crystal & space group & system & functional & remark & result & experiment \\
\hline
Pb2Ag3Cl7 & Cmc2_1 & (601) surface & r2SCAN+rVV10 & - & surface energy γ 0.35 J m⁻² & - \\
Cu2Ba3O5 & Immm & - & Boltzmann equation in the hybrid HSE06 & without scattering by spins & anisotropy factor κ_lat(max)/κ_lat(min) at room temperature from the BTE with the HSE06 hybrid functional 1.42; min. principal κ_L (300 K, BTE, HSE06) 3.74 W/(m K); average lattice thermal conductivity at room temperature from the Boltzmann transport equation (HSE06) 4.47 W/(m K) & - \\
YbBr2 & Pbcn & - & first-order quasi-harmonic phonons in HSE06 (with r2SCAN's k-mesh correction) & - & mean atomic volume at room temperature from the HSE06 hybrid functional with lattice vibrations included 34.78 Å³ per atom; fraction of the positive expansion contribution compensated by NTE modes (mode Grüneisen parameter γ_i < 0) at room temperature, calculated with HSE06 10 % & YbBr2 (Pnnm): volume = 33.46 Å³/atom (diffraction) \\
zinc-blende AlP & F-43m & - & r2SCAN & - & r2SCAN phonon thermal conductivity in the a direction at room temperature from Boltzmann transport theory 106.58 W/(m K); lattice contribution to the thermal conductivity along b at room temperature (Boltzmann transport, r2SCAN meta-GGA) 106.58 W/(m K); c-axis lattice thermal conductivity at room temperature from the Boltzmann transport equation with r2SCAN 106.58 W/(m K); phonon mean free path at which the normalized cumulative κ_L reaches 0.5 (BTE with r2SCAN, T = 300 K) 192.4 nm; direction-averaged phonon thermal conductivity of the isotopically pure crystal at room temperature from the Boltzmann transport equation with r2SCAN 106.58 W/(m K); relative weight of four-phonon processes in the scattering of heat-conducting phonons at room temperature (r2SCAN Boltzmann transport) 8.0 % & thermal conductivity = 0.9 W/(cm K) (zincblende), thermal conductivity = 90 W/(m K) (zincblende, 298 K) \\
SrS2 & I4/mcm & - & r2SCAN+rVV10 & - & heat of formation -1.66 eV per atom & - \\
CuY5Te4 & I4/m & - & r2SCAN+rVV10 & without scattering by electrons; metallic, and in good metals electrons carry most of the heat; the lattice part leaves out scattering by electrons, so may be too high & r2SCAN phonon thermal conductivity in the a direction at room temperature from Boltzmann transport theory 6.40 W/(m K); lattice contribution to the thermal conductivity along b at room temperature (Boltzmann transport, r2SCAN meta-GGA) 6.40 W/(m K); c-axis lattice thermal conductivity at room temperature from the Boltzmann transport equation with r2SCAN 11.07 W/(m K); direction-averaged phonon thermal conductivity of the isotopically pure crystal at room temperature from the Boltzmann transport equation with r2SCAN 8.09 W/(m K); maximum directional lattice thermal conductivity at room temperature from the Boltzmann transport equation with r2SCAN 11.07 W/(m K) & - \\
GaSr2SbO6 & R-3 & (01-15) surface & r2SCAN & may be polar & surface energy γ 1.38 J m⁻² & - \\
BaPd4Bi2 & I4/mcm & (101) surface & r2SCAN & perhaps lowered by a distortion & surface energy γ 0.74 J m⁻² & - \\
CoNa2GeO4 & Pmn2_1 & - & r2SCAN+U & - & frequency of the softest optical mode at the Brillouin-zone center 83 cm-1 & - \\
AlUGe2 & P4/mmm & - & r2SCAN & - & heat of formation -0.35 eV per atom & - \\
LiCu & Fd-3m & - & phonons alone in r2SCAN, at 300 K & - & r2SCAN electron mean free path at room temperature, including any spin-orbit correction 9.2 nm; phonon-limited electrical resistivity at room temperature (r2SCAN, including any spin-orbit correction) 11.20 μΩ-cm & - \\
Ga2Cu2Te3S & C2 & - & r2SCAN+rVV10 & - & density 5.76 g cm⁻³; signed distance to the hull of all other phases (positive above) 29 meV/atom; cohesion energy 3.50 eV per atom & - \\
Hf3Ni2Si3 & Cmcm & (130) surface, no spin & r2SCAN & - & WF 4.32 eV & - \\
CaNb2O6 & Pbcn & - & Boltzmann equation in the hybrid HSE06 & - & HSE06 BTE fraction of phonon thermal conductivity arising from intermode tunneling at room temperature 15.31 %; HSE06 anisotropy ratio (max/min) of the lattice thermal conductivity at room temperature 1.95; smallest eigenvalue of the HSE06 κ_l tensor at room temperature 2.86 W/(m K); mean relative phonon linewidth at room temperature (HSE06) 2.1 %; average lattice thermal conductivity at room temperature from the Boltzmann transport equation (HSE06) 3.79 W/(m K) & - \\
Fe8CoZn3O16 & R3m & - & r2SCAN+U & - & calculated band-gap energy 1.67 eV & - \\
BeNi3Sc2 & P6_3/mmc & - & r2SCAN & - & B_0 138 GPa & - \\